## FeIr$_4$AgGa$_2$ (P4/mmm)
MACE-MPA-0 (machine-learned potential) results
remark: doubtful: it relaxed to a cell whose proportions differ from the given one's by over 8%
elastic constant C44: 93.62 GPa
Poisson's ratio (Hill average): 0.389
longitudinal speed of sound in a polycrystal: 4.415 km/s
transverse speed of sound in a polycrystal: 1.881 km/s
elastic Debye temperature: 258.9 K

## HgIn$_4$Sb$_4$Se (R3m), +1.6% strain applied along the [11-20] axis
r²SCAN results
energy relative to the unstrained cell: 1.401 meV/atom
uniaxial stress, positive in tension: 0.843 GPa

## MgRuPtIn (P4/mmm)
r2SCAN-L results
density of states within about 0.4 eV of the Fermi level: 0.724 states/eV per atom

## PbCd4Te5 (R3m)
evGW@r2SCAN results
theoretical smallest direct gap: 1.779 eV

## Mg$_2$HfGeO$_6$ (R3), ordered R3 structure with 23% unlike-atom pairs
MACE-MPA-0 (machine-learned potential) results
volume: 11.0 Å³/atom

## USbTe (I4/mmm)
LDA results
theoretical band gap: 0.00 eV
measured: USbTe (P4/nmm): band gap 0 eV (a metal, no gap)

## LaInS$_2$ (R-3m)
r²SCAN results
mean electron mass: 1.72 m_e

## K$_7$AgO$_4$ (Imm2)
vdW-DF3-opt2 results
theoretical band gap: 0.30 eV

## NbMoSe$_4$ (Pmmn)
GFN1-xTB (tight binding) results
density of states within about 0.4 eV of the Fermi level: 0.602 states/eV per atom

## CaLi$_2$Ga (Fm-3m)
optB86b-vdW results
density of states within about 0.2 eV of the Fermi level: 0.730 states/eV per atom
mean Fermi velocity: 3.529 10⁵ m/s

## Nb$_8$CuNi$_3$Pt$_{12}$ (R-3m)
PET-OMat-S (machine-learned potential) results
volume: 15.9 Å³/atom

## Ba$_2$CaF$_6$ (I4/mmm)
vdW-DF2 results
mean electron mass: 0.58 m_e

## BaNiCu$_2$ (R-3m)
r²SCAN results
density of states within about 0.2 eV of the Fermi level: 0.557 states/eV per atom
mean Fermi velocity: 4.668 10⁵ m/s
shear modulus (Hill average): 22.56 GPa
Young's modulus (Hill average): 60.51 GPa
elastic constant C11: 143.8 GPa
elastic constant C12: 56.10 GPa

## Hg4SSe3 (C2/m)
MACE-MPA-0 (machine-learned potential) results
shear modulus (Hill average): 17.63 GPa
Young's modulus (Hill average): 47.58 GPa
Poisson's ratio (Hill average): 0.350
longitudinal speed of sound in a polycrystal: 2.871 km/s
transverse speed of sound in a polycrystal: 1.380 km/s
elastic Debye temperature: 160.1 K

## β-GaS (P63/mmc)
HSE06+D3 results
mean electron mass: 0.49 m_e

## β-RbCuC$_2$
HSE06 results
energy of formation: 0.24 eV/atom

## Eu$_2$Au$_{10}$AlGa (P-4m2), keeping the Ca$_2$Au$_{10}$AlGa lattice
PBEsol results
density of states within about 0.4 eV of the Fermi level: 1.298 states/eV per atom
spin polarisation near the Fermi level: 72.75 %
largest spin moment on one atom: 6.482 μB

## Mg$_4$In$_3$Sn (P4/mmm), keeping the Mg$_4$In$_3$Ga lattice
AM05 results
remark: doubtful
density of states within about 0.2 eV of the Fermi level: 0.395 states/eV per atom

## In3Te2S2 (C2/m)
N12 results
density of states within about 0.2 eV of the Fermi level: 0.188 states/eV per atom

## Hf$_2$CoIn (P4/mmm)
PBEsol results
longitudinal speed of sound in a polycrystal: 3.682 km/s
transverse speed of sound in a polycrystal: 1.595 km/s
elastic Debye temperature: 204.5 K

## Ni$_2$CoAl$_3$ (P4/mmm), keeping the Pt$_2$CoAl$_3$ lattice
HSE06 results
theoretical band gap: 0.00 eV

## Ti$_4$AlN$_3$ (P6$_3$/mmc), biaxially strained by +3% in the (10-10) plane
PBEsol results
volume: 11.6 Å³/atom
measured: unstrained Ti4AlN3 (P63/mmc): volume 11.33 Å³/atom (diffraction)

## CeMnFeGe$_2$ (I-4m2)
MACE-MPA-0 (machine-learned potential) results
bulk modulus: 92 GPa

## RuPtCu₂Al₂ (Fmm2)
r²SCAN results
lattice constant a: 4.843 Å
lattice constant b: 9.441 Å
lattice constant c: 7.316 Å
density: 9.476 g/cm³
mean distance to the nearest neighbour: 2.492 Å

## K$_2$HgSe$_2$ (C2/m)
PBEsol results
bulk modulus: 11 GPa

## Hf$_2$FePdP$_2$ (P-4m2)
MS1 results
hole mass (harmonic mean over directions): 0.807 m_e

## AlB$_5$N$_3$As$_3$ (Amm2)
LDA results
density of states within about 0.4 eV of the Fermi level: 0.217 states/eV per atom

## Hg₄SeSTe₂ (I4̄, No. 82)
r²SCAN results
energy of formation: -0.20 eV/atom

## Ti2PtNiSi2 (R3m)
PET-OMat-S (machine-learned potential) results
shear modulus (Hill average): 81.18 GPa
Young's modulus (Hill average): 208.8 GPa
elastic constant C11: 271.5 GPa
elastic constant C12: 112.8 GPa
elastic constant C13: 101.8 GPa
elastic constant C33: 290.2 GPa

## β-BeO, biaxially strained by -0.5% in the (001) plane
GW (G₀W₀@PBEsol) results
theoretical smallest direct gap: 10.06 eV
measured: unstrained BeO (bromellite, P63mc): band gap 10.2 eV

## Au$_4$CuAg$_4$ (I-42m), keeping the Au$_4$CuIn$_4$ lattice
PBEsol results
density of states within about 0.2 eV of the Fermi level: 0.284 states/eV per atom

## HfSn3S6Se2 (P3m1)
rev-vdW-DF2 results
volume: 23.7 Å³/atom